First-principles data

- TaNb₃P₃N (Cm, no. 8): PET-OMAD-S (machine-learned potential) V/N 14.3 Å³/atom
- SnCSi₆ (Cm, no. 8): PET-OMAD-S (machine-learned potential) ΔH_f 0.25 eV atom⁻¹
- tetragonal YNbO4 (I41/a): DFT-PBEsol V/N 12.1 Å³/atom; vs lab value: YNbO4 (C2/c): volume 12.22 Å³/atom (diffraction)
- Ga₃AlBP₅ (R3m, no. 160): DFT-PBEsol calculated direct band gap 0.747 eV
- RhZn₂In (I4̄m2, no. 119): HISS calculated bandgap energy 0.00 eV
- L21 Fe₂MnGa (Fm3̄m, no. 225): DFT-PBEsol (remark: not the ground state) V/N 11.0 Å³/atom
- Cd₂SnO₄ (Pbam, no. 55): DFT-HSE06 ΔH_f -1.35 eV atom⁻¹
- SrTiF₅ (C2/c, no. 15): DFT-PBEsol (remark: doubtful: the gap is so narrow that the bands may be crossed or inverted) calculated bandgap energy 0.13 eV
- In2Ga2TeSe2S (Cm): r2SCAN+D3(BJ) average bond length from In to its 4 closest atoms 2.647 angstrom, average bond length from Ga to its 4 closest atoms 2.520 angstrom
- LaAgMo2O8 (I-4), -1.5% biaxial strain in the (001) plane: DFT-r2SCAN (remark: without LO-TO splitting) highest-frequency Γ mode without LO–TO splitting 894 cm⁻¹
- Cd₃Mn₃S₂Se₄ (P3̄m1, no. 164): PET-OMat-S (machine-learned potential) (remark: not the ground state; without LO-TO splitting) highest-frequency Γ mode without LO–TO splitting 233 cm⁻¹
- SrZn₂AgGa (I4mm, no. 107), lattice parameters set to SrZn₂InGa values: r2SCAN+SOC electronic density of states near the Fermi level (within about 0.2 eV) 0.482 states/eV per atom
- KBa₂ReO₆ (Fm3̄m, no. 225): vdW-DF-cx calculated bandgap energy 1.88 eV
- Hf₄Nb₄ZnIn (Cmmm, no. 65): HSE12s calculated bandgap energy 0.00 eV
- BaCu2Al (P63/mmc): PET-OMat-S (machine-learned potential) V/N 23.1 Å³/atom
- ordered AgInTe₀.₅Se₁.₅ (C2, no. 5): HISS+SOC V/N 29.2 Å³/atom
- MgMnNi₄Au₂N₂ (I4/mmm, no. 139), -3% biaxial (100) strain at constant perpendicular cell length: DFT-HSE06 (remark: not the ground state) calculated bandgap energy 0.00 eV
- RaSrPd2O6 (P3m1): PBEsol0 calculated direct band gap 4.340 eV
- MgScCu₂ (Fm3̄m, no. 225), +2% biaxial (111) strain at constant perpendicular cell length: WC electronic density of states near the Fermi level (within about 0.2 eV) 0.724 states/eV per atom, mean Fermi speed 4.759 10⁵ m/s
- ordered YOBr₀.₅I₀.₅ (P4mm, no. 99), [110], [001] shear strain component = +4.5%: HSE06+D3 calculated bandgap energy 4.51 eV
- rhombohedral Bi₂Se₃: r2SCAN+D3(BJ) a-axis length 4.142 angstrom, c lattice constant 29.27 angstrom, mass density 7.500 g/cm^3, average nearest-neighbor distance 2.896 angstrom, smallest first-neighbour distance of bismuth 2.851 angstrom, distance from Bi to its farthest first-shell neighbor 3.075 angstrom; vs lab value: a = 4.14, c = 28.7 Å (tetradymite, 298 K), density 7.51 g/cm³ (tetradymite)
- Ca₂AsPS₆ (R3, no. 146): r2SCAN+D3(BJ) ΔH_f -1.16 eV atom⁻¹
- ordered Sn₂Se₁.₅S₁.₅ (P2/m, no. 10): BEEF-vdW electronic density of states near the Fermi level (within about 0.4 eV) 0.480 states/eV per atom, G_Hill 8.95 GPa, VRH-averaged elastic modulus E 22.96 GPa, highest phonon frequency at q = 0 for the cell used in the calculation 247.4 cm⁻¹, formation energy referenced to the R3̄m phases of Sn₂Se₃ and Sn₂S₃ 6.695 meV/atom, ν_VRH 0.282
- MgHfRhGa (F4̄3m, no. 216): DFT-r2SCAN electronic density of states near the Fermi level (within about 0.2 eV) 0.473 states/eV per atom, mean Fermi speed 4.944 10⁵ m/s